Simulation summary

Crystal  Symmetry  Case  Theory  Remark  Result  experiment
GeC (germanium carbide)  No. 166  -  RPBE  -  calculated smallest valence-to-conduction band gap at the same k-point 1.542 eV  -
Al3BN2P2  P-4m2  +0.8% uniaxial strain along [001]  MACE-MPA-0+D3(BJ) (machine-learned potential)  -  mean atomic volume 13 Å³ per atom  -
Nb$_2$ZrTiN$_4$  No. 99  -  DFT (r2SCAN)  -  calculated density 7.311 g/cm3; average nearest-neighbor distance 2.168 Å; unit-cell parameter a 3.126 Å; cell parameter along the c axis 8.853 Å; mean Nb-site bond distance (CN = 6) 2.220 Å  -
Be3ZnTe4  P-43m  -  PET-OMAD-S (machine-learned potential)  -  incompressibility 55 GPa  -
WSi$_3$C$_4$  No. 156  -  DFT (LDA)  -  density of electronic states g(E) within roughly 0.2 eV on either side of the Fermi level 0.221 states/eV per atom  -
rock-salt BaSe  Fm-3m  -0.5% uniaxial strain along [110]  DFT (PBEsol)  without LO-TO splitting  top zone-centre optical mode 109 cm⁻¹  unstrained BaSe (Fm-3m): highest zone-centre phonon = 100 cm⁻¹ (infrared reflection TO mode)
Si2N2O  Cmc21  at 4 GPa  DFT (PBEsol)  without LO-TO splitting  top zone-centre optical mode 1069 cm⁻¹  -
ScGaN$_2$  No. 156  -  DFT (PBEsol)  without LO-TO splitting  top zone-centre optical mode 617 cm⁻¹  -
zinc-blende ZnSe  -  -  DFT (PBEsol)  -  unit-cell parameter a 5.630 Å; calculated density 5.374 g/cm3; average nearest-neighbor distance 2.438 Å  a = 5.66 Å (cF8), density = 5.266 g/cm³
In$_2$GaN$_3$  No. 164  -  HSE06@PBE  -  calculated bandgap energy 1.4 eV  -
GaIn$_2$P$_3$  No. 156  -  DFT (PBEsol)  -  mean atomic volume 24 Å³ per atom  -
TiWRuIr  P4mm  on the lattice of TiWRuCu  DFT (r2SCAN)  -  ρ$_{0λ}$ within the basal plane 7.360 10⁻¹⁶ Ω m²; ρλ along the c-axis 27.30 10⁻¹⁶ Ω m²  -
InAlN$_2$  No. 156  -1.2% biaxial strain parallel to (10$\bar{1}$0)  PBEsol on HSE06 bands+SOC  -  direction-averaged μ$_e$ at 300 K 836.1 cm²/(V s); electron mobility at 300 K averaged over directions in the strained plane 837.2 cm²/(V s); 300 K electron mobility, perpendicular to the plane of strain 833.9 cm²/(V s); hole mobility μ$_h$ at 300 K (averaged over directions) 53.79 cm²/(V s); in-plane averaged hole mobility μ$_h$ (strained plane, T = 300 K) 65.31 cm²/(V s); hole mobility μ$_h$ normal to the plane of strain at 300 K 30.75 cm²/(V s)  -
rock-salt lithium hydride  -  -  GW (G₀W₀@LDA)  -  calculated bandgap energy 4.6 eV  -
AlBP2  R3m  -1.5% biaxial strain in the (11-20) plane  PBEsol on HSE06 bands+SOC  -  direction-averaged μ$_e$ at 300 K 667.0 cm²/(V s); 300 K electron mobility, perpendicular to the plane of strain 861.8 cm²/(V s); hole mobility μ$_h$ normal to the plane of strain at 300 K 315.2 cm²/(V s)  -
LaTe  P63/mmc  -  DFT (LDA)  -  mean Fermi velocity ⟨v$_F$⟩ 4.253 10⁵ m/s  -
InGaAl2N4  P-42m  -  DFT (PBEsol)  -  unit-cell parameter a 4.562 Å; cell parameter along the c axis 4.546 Å; calculated density 5.170 g/cm3; average nearest-neighbor distance 1.945 Å  -
TiMoN  No. 156  lattice fixed to that of TiMoC  DFT (PBEsol)  doubtful  ρ(300 K) 18 uOhm cm  -
PtAu  No. 123  -  DFT (r2SCAN)  -  density of electronic states g(E) within roughly 0.2 eV on either side of the Fermi level 0.681 states/eV per atom; mean Fermi velocity ⟨v$_F$⟩ 5.769 10⁵ m/s; G$_H$ 32.90 GPa; E$_{Hill}$ 93.72 GPa; elastic modulus C$_{11}$ 294.5 GPa; elastic modulus C$_{12}$ 158.7 GPa  -
Heusler TiPd$_2$Al  -  -  PET-OMAD-S (machine-learned potential)  -  speed of sound (longitudinal, polycrystalline) 5.098 km/s; polycrystalline shear wave velocity 2.200 km/s; Debye temperature from elastic wave velocities 301.8 K  -
TaNbC  P3m1  -  DFT (PBEsol)  -  ρ(300 K) 21 uOhm cm  -
BaSb2O6  P-31m  -  DFT (PBEsol)  -  calculated density 5.587 g/cm3; average nearest-neighbor distance 2.085 Å; unit-cell parameter a 5.335 Å; cell parameter along the c axis 5.750 Å; mean Ba-site bond distance (CN = 6) 2.689 Å  a = 5.304, c = 5.76 Å (lower of two quoted experimental values)
beta-Sn  I41/amd  at 6 GPa  GFN1-xTB (tight binding)  -  mean atomic volume 21 Å³ per atom  Sn (I41/amd) at ambient pressure: volume = 27.05 Å³/atom (diffraction)
δ′-NbN  P63/mmc  -  PET-OMat-S (machine-learned potential)  -  mean atomic volume 11 Å³ per atom  volume = 10.55 Å³/atom (diffraction)